Compound, Symmetry, measured, Theory, Rigidity modulus [GPa], Young modulus [GPa]
V3Mn3Ga2, Pn-3m, -, r2SCAN, 79, 191
ordered GaAs0.75P0.25, I-42m, -, r2SCAN, 50, 123
V2RuGe6, C222, -, r2SCAN, 100, 246
Ta5AuC4, P63/mmc, -, PBEsol, 126.7, 331
Ta6NbBi, Pmm2, -, r2SCAN, 94, 241
Ba2MnO3, C2/c, -, r²SCAN+U, 36, 93
Cr6TcOs, Pm-3, -, r2SCAN, 108, 272
La4NiTi2N7, P42/mmc, -, PBEsol, 61, 160
OsSbSe, P21, -, r²SCAN+rVV10, 95, 233
Mn2BN, P63/mmc, -, r2SCAN, 106, 254
NiFeSe4, P2/m, -, r2SCAN, 67, 162
PbGe2O6, P21212, -, r2SCAN, 100, 258
MgHf2Ta2N6H2, R-3m, -, r2SCAN, 88.3, 210
Na3BP2O8, C2/c, -, r2SCAN, 31, 80
Co3Al, P4/mmm, -, r2SCAN, 110, 275
TiAl3-type VPd3, -, "VPd3 (alloy, Fm-3m): shear modulus 68.5 GPa (ultrasonic sound velocities at 10 MHz)", r2SCAN, 76, 202